{"formula": "MgAl6O10", "sg": "Cm", "xc": "r²SCAN0", "average volume per atom [A^3/atom]": 9}
{"formula": "Na3OBr", "sg": "Pm-3m", "xc": "r2SCAN", "average volume per atom [A^3/atom]": 19}
{"formula": "SiS2", "sg": "P42/mnm, no. 136", "xc": "r2SCAN", "average volume per atom [A^3/atom]": 18, "experiment": "SiS2 (I-42d): volume = 21.34 Å³/atom (diffraction)"}
{"formula": "CaAl2O4", "sg": "Fd-3m, no. 227", "xc": "r2SCAN", "average volume per atom [A^3/atom]": 11, "experiment": "CaAl2O4 (P21/c): volume = 12.73 Å³/atom (diffraction)"}
{"formula": "Ag2HgSiTeSe3", "sg": "Cm", "xc": "r²SCAN+rVV10", "average volume per atom [A^3/atom]": 26}
{"formula": "HoFeC2", "sg": "Amm2, no. 38", "xc": "PBEsol", "average volume per atom [A^3/atom]": 12}
{"formula": "TiSnO4", "sg": "I41md, no. 109", "xc": "r2SCAN", "average volume per atom [A^3/atom]": 11}
{"formula": "NaInTe2", "sg": "Ibam", "case": "no spin", "xc": "r²SCAN+rVV10", "average volume per atom [A^3/atom]": 31, "experiment": "NaInTe2 (I4/mcm): volume = 31.53 Å³/atom (diffraction)"}
{"formula": "Sr3Ni4Zn4", "sg": "I-43m", "xc": "r2SCAN", "average volume per atom [A^3/atom]": 19}
{"formula": "PbSn4Te5", "sg": "I4/mmm, no. 139", "xc": "r²SCAN+rVV10", "average volume per atom [A^3/atom]": 32}
{"formula": "MgCo2Mn2O8", "sg": "Imm2, no. 44", "xc": "r2SCAN", "average volume per atom [A^3/atom]": 10}
{"formula": "TiTa4Nb4", "sg": "I4/mmm, no. 139", "xc": "r2SCAN", "average volume per atom [A^3/atom]": 18}